Calculated properties

G0W0 from HSE06 gives spinel Ga₂ZnO₄ in No. 227 (on the r2SCAN structure) a computed band gap of 5.46 eV.
r²SCAN+D4 predicts that L12 Ni₃Si has an isotropic shear modulus of 121 GPa, an isotropic Young's modulus of 312 GPa, an isotropic Poisson's ratio of 0.290, an elastic constant C11 of 359 GPa, an elastic constant C12 of 193 GPa and an elastic constant C13 of 193 GPa. As measured, it has a Young's modulus of 139.3 GPa.
optB86b-vdW gives PbHfO3 in Pbam an isotropic shear modulus of 77.1 GPa, an isotropic Young's modulus of 195 GPa, an isotropic Poisson's ratio of 0.263, an elastic constant C11 of 214 GPa, an elastic constant C12 of 95.4 GPa and an elastic constant C13 of 62.5 GPa.
revTPSS gives RbScSe₂O₆ in No. 186 an energy of formation of -1.75 eV per atom.
RPBE gives MnWO4 in P2/c a lattice constant a of 4.869 Å, a lattice constant b of 5.933 Å, a lattice constant c of 5.046 Å and a cell angle β of 91.32 degrees. As measured, it has a = 4.83, b = 5.76, c = 4.994 Å (X-ray diffraction, on the paper's own axes).
HSE06+D3 predicts that normal spinel Fe₂ZnO₄ has a highest phonon at Γ with LO-TO splitting of 694 cm⁻¹.
r²SCAN+D4 gives cubic CsPbCl3 in Pm-3m an elastic constant C33 of 59.4 GPa, an elastic constant C44 of 5.4 GPa and an elastic constant C66 of 5.4 GPa. In experiments on it, the C44 is 5.04 GPa (by ultrasound).
vdW-DF3-opt2 predicts that cubic Sc₂O₃ in No. 206 has a bulk modulus of 177 GPa. When it is measured, the bulk modulus is 198 GPa (single crystal, equation of state).
DFT-HSE06 gives Cs2W3O9(TeO3) in P63 an elastic constant C33 of 41.3 GPa, an elastic constant C44 of 14.8 GPa and an elastic constant C66 of 42.5 GPa.
DFT-PBE predicts that W18O49 in P2/m has an energy of formation of -2.15 eV per atom. In the lab, it shows a formation enthalpy of -13800 kJ/mol (monoclinic).
revPBE+D3 predicts that RbFeMo2O8 in P-3m1 (remark: D3 may have made this false; the highest of several in any direction) has a LO phonon at Γ of 931 cm⁻¹.
r²SCAN+D3 gives Heusler GaVNi₂ a lattice constant a of 5.710 Å. Experiment gives GaVNi2 (Fm-3m) a = 5.806 Å (diffraction).